Computed values

When Cu2ScAlO4 [P-3m1, no. 164] is calculated with DFT-r2SCAN, the Hill-averaged shear modulus GH is 60.41 GPa, the E_VRH is 161.4 GPa, the elastic tensor component C11 is 239.9 GPa, the elastic tensor component C12 is 83.54 GPa and the elastic tensor component C13 is 105.2 GPa.
When BaCaYPO6 [F-43m, no. 216] is calculated with DFT-PBE, the density is 5.198 g cm⁻³, the mean nearest-neighbour distance is 2.011 Å, the unit-cell edge length a is 7.950 Å and the average nearest-neighbor distance at the 6-coordinate P site is 1.749 Å.
When AgAl [P-6m2, no. 187] is calculated with DFT-PBEsol, the softest optical mode frequency at q = 0 (negative if unstable) is 133.0 1/cm.
In experiments on CoPd (phase not stated), the ordered moment is 1.97 μB (for Co, neutron diffraction). We ran DFT-r2SCAN on CoPd [R-3m, no. 166] and found that its N(E) within ~0.2 eV of EF is 1.009 states/eV per atom, its average electron speed at the Fermi level is 3.844 10⁵ m/s, its near-EF spin polarization is -75.00 % and its largest on-site spin moment is 2.072 μ_B.
When WReS2Se2 [P3m1, no. 156] is calculated with DFT-PBE, the N(E) within ~0.4 eV of EF is 0.417 states/eV per atom.
We ran DFT-PBE on Fe4Pt3Pd [Cmmm, no. 65] and found that its magnetic moment is 1.64 Bohr magnetons per atom.
When V2S2O11 [C2/c, no. 15] is calculated with PBE+U, the formation enthalpy is -2.00 eV per atom.
Experiment gives ZrO2 (Fm-3m) a volume of 11.34 Å³/atom (diffraction). We ran optB88-vdW on cubic ZrO2 [Fm-3m] and found that its average volume per atom is 11.2 Å^3/atom.
We ran WC on a sheet of FeCl2 (on the lattice of FeBr2) and found that its vacuum work function is 5.50 eV.
When MgZnAl4O8 [F-43m] is calculated with DFT-PBEsol, the average volume per atom is 9.5 Å^3/atom.
Experiment gives unstrained PbSe (rocksalt, Fm-3m) a smallest direct gap of 0.29 eV (300 K). When rock-salt PbSe [Fm-3m] (-1% uniaxial strain along [111]) is calculated with HSE06@PBE, the calculated minimum direct energy gap is 0.744 eV.
When hexagonal close-packed elemental manganese is calculated with DFT-r2SCAN, the softest optical mode frequency at q = 0 (negative if unstable) is -107.4 1/cm.
We ran DFT (LDA) on manganous chloride (MnCl2) [C2/m, no. 12] ((001) in-plane biaxial strain of -3%) and found that its largest on-site spin moment is 4.660 μ_B, its ΔE vs. the undeformed cell is 10.20 meV/atom and its mean in-plane normal stress in the tension-positive convention is -2.750 GPa.
When SrZrCu4Si4 [P4mm, no. 99] is calculated with DFT-r2SCAN (remark: doubtful: it includes the strain energy of another functional's geometry), the formation enthalpy is -0.35 eV per atom.
We ran HSE06@PBE on InGa2Al3N6 [Cm, no. 8] (uniaxially strained by -0.5% along [001]) and found that its calculated minimum direct energy gap is 3.279 eV.
We ran DFT-PBEsol on ScIn3O6 [R3, no. 146] (+3% biaxial strain in (0001), no Poisson relaxation) (remark: doubtful) and found that its ΔE vs. the undeformed cell is 27.57 meV/atom.
We ran MACE-MPA-0 (machine-learned potential) on ScMnCo [Amm2] and found that its formation enthalpy is -0.28 eV per atom.
When tungsten(VI) sulfide (WS3) [Pm-3m, no. 221] ((111) in-plane biaxial strain of -1.2%) is calculated with GFN1-xTB (tight binding), the ΔE vs. the undeformed cell is 2.690 meV/atom and the mean in-plane normal stress in the tension-positive convention is -1.434 GPa.
When caesium magnesium fluoride (CsMgF3) [Pm-3m, no. 221] (with the lattice vectors of RbMgF3) is calculated with DFT-PBE, the ε(0) is 6.3.
We ran DFT-PBEsol on BaAl2TiO6 [I-42m] and found that its average volume per atom is 10.6 Å^3/atom.
We ran SevenNet-l3i5 (machine-learned potential) on MnCoAgSn [F-43m, no. 216] (ε = +1.6% along [111], all other strain components zero) and found that its ΔE vs. the undeformed cell is 1.795 meV/atom and its longitudinal stress in uniaxial tension (+) or compression (−) is 2.215 GPa.
When Sn2Ge5Se7 [C2/m, no. 12] is calculated with DFT-PBEsol, the average volume per atom is 22.9 Å^3/atom.
When plumbous chloride (PbCl2) [Fm-3m, no. 225] (uniaxially strained by +3% along [110]) is calculated with MACE-MPA-0 (machine-learned potential), the ΔE vs. the undeformed cell is 1.836 meV/atom and the longitudinal stress in uniaxial tension (+) or compression (−) is 0.677 GPa.
In the lab, unstrained BN (F-43m) shows a volume of 5.91 Å³/atom (diffraction). When w-boron nitride [P63mc, no. 186] (uniaxially strained by +2% along [1-100]) is calculated with DFT (LDA), the average volume per atom is 5.9 Å^3/atom.
We ran PET-OMat-S (machine-learned potential) on GeSi3C3Sn [Pm, no. 6] (uniaxially strained by +1.5% along [001]) and found that its ΔE vs. the undeformed cell is 2.696 meV/atom and its longitudinal stress in uniaxial tension (+) or compression (−) is 3.949 GPa.
When Fe2CoNi5 [Pmmm, no. 47] is calculated with DFT-PBE, the magnetic moment is 1.32 Bohr magnetons per atom.
We ran SevenNet-l3i5 (machine-learned potential) on CdZnSi2O6 [R3, no. 146] and found that its elastic tensor component C44 is 29.33 GPa, its Poisson's ratio (Voigt–Reuss–Hill average) is 0.289, its isotropic aggregate VP is 6.128 km/s, its vt (polycrystal) is 3.337 km/s and its elastic Debye temperature θD is 504.6 K.
We ran DFT-PBEsol on NaSnS2 [R-3m] and found that its N(E) within ~0.4 eV of EF is 0.437 states/eV per atom.
In the lab, CoCr2O4 (Fd-3m) shows a band gap of 2.5 eV (single crystal, 10 K, optical conductivity onset from reflectivity). When spinel cobalt(II) chromite [Fd-3m, no. 227] is calculated with DFT-HSE06, the calculated energy gap is 3.77 eV.
In the lab, unstrained GaN (zincblende, F-43m) shows a band gap of 3.23 eV (298 K). When zinc-blende GaN [F-43m] (+0.8% biaxial strain in the (001) plane) is calculated with HSE06@PBE, the calculated energy gap is 2.91 eV.
When CoCuSn2 [P-3m1] (-1.6% biaxial strain in the (11-20) plane) is calculated with DFT-PBEsol, the calculated energy gap is 0.00 eV.
We ran SCAN on TiSi [F-43m] and found that its calculated minimum direct energy gap is 0.245 eV.